Computed values

1. 6H-carborundum: Vashishta (force field) volume per atom 10.3 Å³/atom [observed: volume 10.36 Å³/atom (6-layer polytype, diffraction)]
2. Zn<sub>4</sub>NiPtLa<sub>2</sub> (Amm2, #38): DFT (r2SCAN) volume per atom 19.4 Å³/atom
3. Si<sub>2</sub>Te (Cmcm, #63), at 2 GPa: vdW-DF-C09 volume per atom 24.5 Å³/atom
4. LaBa<sub>3</sub>O<sub>4</sub> (C2/m, #12): DFT (r2SCAN) volume per atom 19.9 Å³/atom
5. YAsTe (P4/nmm, #129), at 4.5 GPa: PET-OMat-S (machine-learned potential) volume per atom 23.7 Å³/atom
6. germanium(IV) selenide (R-3m, #166): HSE06+D3(BJ) (remark: doubtful: it relaxed to a cell whose proportions differ from the given one's by over 8%) volume per atom 22.0 Å³/atom
7. Ag<sub>5</sub>Ca (F-43m, #216): hybrid DFT (HSE06) volume per atom 20.6 Å³/atom
8. K2NiF4-type VSr<sub>2</sub>O<sub>4</sub>, +0.8% biaxial strain in the (100) plane: DFT (PBEsol) volume per atom 12.9 Å³/atom [observed: unstrained VSr2O4 (I4/mmm): volume 13.22 Å³/atom (diffraction)]
9. BiGa<sub>2</sub>Cs<sub>2</sub>AsO (Cm, #8): DFT (r2SCAN) volume per atom 29.8 Å³/atom
10. anhydrous magnesium sulfate (I-4, #82): DFT-LDA volume per atom 16.5 Å³/atom [observed: MgSO4 (Pnma): volume 11.39 Å³/atom (300 K, diffraction)]
11. Pt<sub>4</sub>Ge (Cmmm, #65): MACE-MPA-0 (machine-learned potential) volume per atom 16.5 Å³/atom
12. PdNiRh<sub>4</sub>La<sub>2</sub>B<sub>2</sub> (I4/mmm, #139), -1.5% uniaxial strain along [001]: r2SCAN+rVV10+SOC volume per atom 15.0 Å³/atom